DFT results

Compound  Space group  Case  Theory  Remark  Result  expt.
Ge3Si  P-3m1  +0.8% uniaxial strain along [0001]  DFT (PBE)  -  cell parameter a 4.008 Å; cell length c 13.28 Å; volumetric mass density 4.423 g/cm3; avg. NN distance r_NN 2.458 Å; minimum first-shell coordination distance d_min of Ge 2.450 Å; maximum first-shell Ge–neighbour separation r_max 2.508 Å  -
C3Ge5  Amm2  pressurized to 5 GPa  DFT (PBE)  -  b lattice parameter 6.957 Å; volumetric mass density 5.666 g/cm3; avg. NN distance r_NN 1.961 Å; minimum first-shell coordination distance d_min of Ge 1.979 Å; maximum first-shell Ge–neighbour separation r_max 2.106 Å; volumetric change -4.469 %  -
Ga2PSb  P-4m2  -  DFT (PBE)  doubtful  Hill-averaged shear modulus G_H 33.29 GPa; polycrystalline Young's modulus (Hill) 83.25 GPa; c11 101.7 GPa; c12 27.66 GPa; c13 37.57 GPa; c33 91.33 GPa  -
Li2O  Fm-3m  -  WC  -  theoretical direct band gap 5.001 eV  -
Ta2MnFe  P4/mmm  -  WC  -  density of states within about 0.2 eV of the Fermi energy 0.665 states/eV per atom; near-E_F spin polarization 57.85 %; maximum local spin moment 1.022 Bohr magnetons  -
Cd4MgSe2Te3  I-4m2  -  DFT (PBEsol)  -  average volume per atom 31.3 Å3/atom  -
MoS2Se2W  Pm  -  PBE+D3(BJ)  doubtful  effective mass of electrons 0.56 m₀  -
Be12Mn  I4/mmm  -  DFT (PBEsol)  -  volumetric mass density 2.568 g/cm3; avg. NN distance r_NN 2.135 Å; cell parameter a 7.165 Å; cell length c 4.109 Å; average Mn-site bond length (20 nearest neighbors) 2.607 Å  density 2.4 g/cm³ (298 K), a = 7.276, c = 4.256 Å (ThMn12 type)
Cd3SeTe2  P-3m1  -  DFT (PBE)  -  average volume per atom 27.1 Å3/atom  -
ReRu2Si2Y  Cmmm  +2% uniaxial strain parallel to [100]  DFT (PBE)  -  maximum first-shell Re–neighbour separation r_max 2.726 Å; ⟨ε_⊥⟩ -0.437 %  -
CGe3Si2Sn2  R3m  pressurized to 3 GPa  DFT-LDA  -  density of states within about 0.2 eV of the Fermi energy 0.208 states/eV per atom  -
S2Si  P63/mmc  -  PBE+D3  doubtful: it includes the strain energy of another functional's geometry  formation energy -0.20 eV/atom  S2Si (Ibam): formation enthalpy -250 kJ/mol (298 K, thermochemical tables)